Computed values

LiRh2Al [Fm-3m, cubic] by r2SCAN → density of states within about 0.2 eV of the Fermi energy 0.581 states/eV per atom, average Fermi velocity 6.320 10⁵ m/s
Sr2IrPtCN [F222, orthorhombic] by PBEsol → cell volume per atom 18.8 Å^3/atom
cubic zirconia by PET-MAD-S 1.6 (machine-learned potential) → cell volume per atom 10.9 Å^3/atom [experiment: volume = 10.99 Å³/atom (diffraction)]
InGa2P3 [P3m1, trigonal], (0001) biaxial strain, ε = +1.6% by GFN1-xTB (tight binding) → cell volume per atom 24.0 Å^3/atom
MnCu2Ga [Fm-3m, cubic] by HSE06 → elastic stiffness constant C44 86.48 GPa, largest local magnetic moment (spin contribution) 4.317 μ_B, Hill-averaged Poisson ratio 0.342
Au2AgIn [P4/mmm] by PBEsol → density of states within about 0.2 eV of the Fermi energy 0.342 states/eV per atom, average Fermi velocity 10.25 10⁵ m/s, Hill shear modulus 14.39 GPa, E_VRH 41.42 GPa, elastic stiffness constant C11 110.6 GPa, elastic stiffness constant C12 106.2 GPa
MgMoN2 [P63/mmc], +4.5% shear strain between [0001] and [11-20] by r2SCAN (remark: without LO-TO splitting) → top zone-centre optical mode 802 cm⁻¹
SrTiPt2Ga [I-4m2, tetragonal] by r2SCAN → cell volume per atom 20.1 Å^3/atom
YScGe2O7 [C2, monoclinic], (001) biaxial strain, ε = -0.8% by MACE-MPA-0 (machine-learned potential) → lowest q = 0 optical phonon frequency ν_opt (minus sign if imaginary) 85.71 cm⁻¹
HfNb3Ga2N2 [P3m1, trigonal] by r2SCAN → ab-plane electron-phonon resistivity at 300 K 39.58 μΩ-cm, phonon-induced electrical resistivity in the c direction at 300 K 244.5 μΩ-cm, electron-phonon coupling strength λ 0.949, electron mean free path λ (300 K) 2.327 nm
ZrPt2S5Se [P3m1, trigonal] by HSE06+D3(BJ) (remark: without LO-TO splitting) → top zone-centre optical mode 370 cm⁻¹
SrO [P63/mmc], started as wurtzite by rigid-ion Morse (force field) → energy difference ΔE vs. the rock salt (B1) structure 152.3 meV atom⁻¹
In2Ga2AlAs5 [Imm2, orthorhombic] by PBEsol → lowest q = 0 optical phonon frequency ν_opt (minus sign if imaginary) 44.75 cm⁻¹, average lattice thermal conductivity at 300 K 13.02 W m⁻¹ K⁻¹, isotropic average of the lattice thermal conductivity tensor at 300 K in the absence of isotopic disorder 13.07 W m⁻¹ K⁻¹
Ba2IrZnN [P4/mmm, tetragonal], +2% uniaxial strain parallel to [110] by rev-vdW-DF2 → density of states within about 0.2 eV of the Fermi energy 0.494 states/eV per atom, E_strained − E_unstrained 0.909 meV atom⁻¹, applied uniaxial stress (σ > 0 for tension) 0.616 GPa
SrIrRhO6 [P312, trigonal] by PBEsol → density of states within about 0.2 eV of the Fermi energy 0.773 states/eV per atom, near-E_F spin polarization 22.76 %, Hill shear modulus 37.02 GPa, E_VRH 98.41 GPa, elastic stiffness constant C11 210.6 GPa, elastic stiffness constant C12 129.3 GPa
HfTi2InC [P4/mmm, tetragonal] by r2SCAN → density of states within about 0.2 eV of the Fermi energy 0.696 states/eV per atom
Sn5Si7 [Cm, monoclinic], at a pressure of 3 GPa by PBEsol → lowest q = 0 optical phonon frequency ν_opt (minus sign if imaginary) -36.22 cm⁻¹
CdZn4STe4 [Imm2, orthorhombic] by MACE-MPA-0 (machine-learned potential) → incompressibility 46 GPa
Ga3AlP2Bi2 [P3m1, trigonal] by PET-MAD-S 1.6 (machine-learned potential) → cell volume per atom 25.8 Å^3/atom
Sb3GaS4Te2 [Cm, monoclinic], same cell size and shape as In3GaS4Te2 by PBEsol → lowest q = 0 optical phonon frequency ν_opt (minus sign if imaginary) 30.24 cm⁻¹
orthorhombic GeS [Pnma], +3% shear strain between [010] and [100] by BEEF-vdW (remark: without LO-TO splitting) → top zone-centre optical mode 326 cm⁻¹
TaPt [P4/nmm, tetragonal] by SCAN → density of states within about 0.2 eV of the Fermi energy 0.433 states/eV per atom, average Fermi velocity 5.938 10⁵ m/s
SrSWO6 [P3, trigonal] by r2SCAN → cell volume per atom 14.4 Å^3/atom
Sn3GeSi [R3m, rhombohedral], applied [1-100]–[0001] shear of +3.6% by HISS → calculated band gap 0.26 eV